DFT results

Within SevenNet-l3i5 (machine-learned potential), BaAg2Se2 (P-3m1) is found to have an atomic volume of 27.5 Å³/atom. Within PET-OMat-S (machine-learned potential), ordered Ga0.25Al0.75N (P-43m) (-0.8% isotropic strain within the (001) plane) is found to have an atomic volume of 10.8 Å³/atom. Experiment gives unstrained TaN (P6/mmm) a volume of 11.31 Å³/atom (diffraction). Within PET-OMat-S (machine-learned potential), tantalum(III) nitride (TaN) (I4_1md) (-1% isotropic strain within the (110) plane) is found to have an atomic volume of 10.8 Å³/atom. Within PBEsol, ordered Sc0.5Al0.5N (P3m1) is found to have an atomic volume of 12.3 Å³/atom. Within PET-OMat-S (machine-learned potential), VTaCN (P3m1) is found to have an atomic volume of 10.1 Å³/atom. Within PBE, Sn2BiLiO6 (P4/mmm) is found to have an atomic volume of 13.4 Å³/atom. Experiment gives InP (F-43m) a volume of 25.03 Å³/atom (diffraction). InP (Pa-3) was studied in r2SCAN, where its atomic volume equals 23.6 Å³/atom. ordered W0.5Mo0.5Se2 (P-3m1) (at 3 GPa) was studied in LDA, where its atomic volume equals 18.9 Å³/atom. Experimentally, unstrained CoSi2 (Fm-3m) has a volume of 12.87 Å³/atom (diffraction). fluorite-type cobalt disilicide (-1.5% isotropic strain within the (001) plane) was studied in PBEsol, where its atomic volume equals 12.5 Å³/atom. In the lab, unstrained AuLuGe (P63mc) shows a volume of 19.68 Å³/atom (diffraction). AuLuGe (P6_3mc) (uniaxial [11-20] strain of +1.5%) was studied in PET-OMat-S (machine-learned potential), where its atomic volume equals 20.4 Å³/atom. Within PBEsol, ZnSiN2 (P3m1) is found to have an atomic volume of 10.5 Å³/atom. Within AM05, TiSnPb2S6 (Amm2) (at 1 GPa) is found to have an atomic volume of 26.8 Å³/atom. Within PET-OMAD-S (machine-learned potential), Sr2TiSnO6 (I4/m) is found to have an atomic volume of 12.5 Å³/atom. Within WC, ordered Mg0.75Zn0.25O (Pmmm) (uniaxial [100] strain of -2%) is found to have an atomic volume of 9.4 Å³/atom. Within PET-OMat-S (machine-learned potential), RuNbO4 (P2_1/c) (at 4 GPa) is found to have an atomic volume of 10.3 Å³/atom. Within WC, cubic perovskite strontium hafnium oxide is found to have an atomic volume of 13.8 Å³/atom.